Simulation summary

trigonal Co2Ag2AlBi (P3m1); SevenNet-l3i5 (machine-learned potential); formation energy per atom 0.03 eV atom⁻¹
rhombohedral AuInO2 (R-3m); DFT (PBEsol); formation energy per atom -1.04 eV atom⁻¹
SnGeO4 (I-4); MACE-MPA-0+D3(BJ) (machine-learned potential); formation energy per atom -1.67 eV atom⁻¹
Au2In (Amm2); DFT (PBE); formation energy per atom -0.10 eV atom⁻¹
monoclinic NaBiTi2O6 (bismuth sodium titanate) (C2/m); DFT-LDA (remark: doubtful: it includes the strain energy of another functional's geometry); formation energy per atom -2.65 eV atom⁻¹
rhombohedral CdSi2 (R-3m); r2SCAN meta-GGA; formation energy per atom 0.32 eV atom⁻¹
Ca2CdGe (Fmmm); PBE+D3; formation energy per atom -0.50 eV atom⁻¹
orthorhombic Cu2NiSn (Amm2); revTPSS (remark: doubtful: it includes the strain energy of another functional's geometry); formation energy per atom -0.12 eV atom⁻¹ [lab value: Cu2NiSn (alloy, Fm-3m): formation enthalpy -56.39 kJ/mol, or -0.1461 eV/atom (298 K, tin solution drop calorimetry)]
B2 RuAl (Pm-3m); DFT (PBEsol) (remark: doubtful: it includes the strain energy of another functional's geometry); formation energy per atom -0.61 eV atom⁻¹ [lab value: formation enthalpy -109 kJ/mol (calorimetry)]
Ca2TlTaO6 (P4/mmm); rev-vdW-DF2 (remark: doubtful: it includes the strain energy of another functional's geometry); formation energy per atom -2.34 eV atom⁻¹
orthorhombic CoAuSn8 (C222); DFT (PBE) (remark: doubtful: it includes the strain energy of another functional's geometry); formation energy per atom -0.05 eV atom⁻¹
rhombohedral Zn6AlBi (R-3m); PET-OMAD-S (machine-learned potential); formation energy per atom 0.11 eV atom⁻¹
tetragonal Cu8O3S (P-42m); MACE-MPA-0 (machine-learned potential); formation energy per atom -0.39 eV atom⁻¹
NaBBr4 (Cmcm); r2SCAN+D3(BJ) (remark: doubtful: it includes the strain energy of another functional's geometry); formation energy per atom -1.13 eV atom⁻¹
monoclinic SnWO5 (Pm); revTPSS (remark: doubtful: it includes the strain energy of another functional's geometry); formation energy per atom -1.68 eV atom⁻¹
tetragonal YAg2P2 (I4/mmm); SevenNet-l3i5 (machine-learned potential); formation energy per atom -0.45 eV atom⁻¹